DFT results

Sr2HfTiO6 (I4/m, #87), -1% biaxial strain in the (001) plane | vdW-DF2 | atomic volume 13.4 Å3/atom
TiNb3WC5 (R3m, #160) | PET-MAD-S 1.6 (machine-learned potential) | atomic volume 10.9 Å3/atom
TiMoCN (Cm, #8), -2.4% biaxial strain in the (001) plane | DFT (PBEsol) | atomic volume 10.2 Å3/atom
PdCo3 (Pmmm) | DFT (PBEsol) | atomic volume 11.6 Å3/atom
La3YAl4O12 (Im-3m) | DFT (PBEsol) | atomic volume 10.5 Å3/atom
Sc2CoSiN4 (P-6m2, #187) | DFT (PBEsol) | atomic volume 11.3 Å3/atom
Ge2ZrTiO6 (Pmm2, #25) | r2SCAN meta-GGA | atomic volume 13.3 Å3/atom
Ta2VN3 (P-6, #174) | DFT-LDA | atomic volume 10.3 Å3/atom
ZrTi2VSi4 (Pmmm, #47), at 3 GPa | DFT-LDA | atomic volume 14.0 Å3/atom
Nb2TiVO8 (Cm, #8) | MACE-MPA-0 (machine-learned potential) | atomic volume 13.5 Å3/atom
Ru3Ir (Pmm2, #25) | DFT (PBEsol) | atomic volume 13.5 Å3/atom
LaIrGe3 (I4mm, #107), at 2 GPa | r2SCAN meta-GGA | atomic volume 19.6 Å3/atom
LaYAl2S6 (R32, #155), -1.2% biaxial strain in the (0001) plane | DFT (PBEsol) | atomic volume 19.2 Å3/atom
AuNiSn2 (P-6m2, #187), -1.2% biaxial strain in the (0001) plane | AM05 | atomic volume 19.3 Å3/atom
C15 TaCo2 | DFT (PBE) | atomic volume 12.6 Å3/atom [experimental value: volume = 12.59 Å³/atom (diffraction)]
alpha-Bi2Se3, at 6 GPa | MACE-MPA-0+D3(BJ) (machine-learned potential) | atomic volume 25.6 Å3/atom [experimental value: Bi2Se3 (R-3m) at ambient pressure: volume = 28.38 Å³/atom (diffraction)]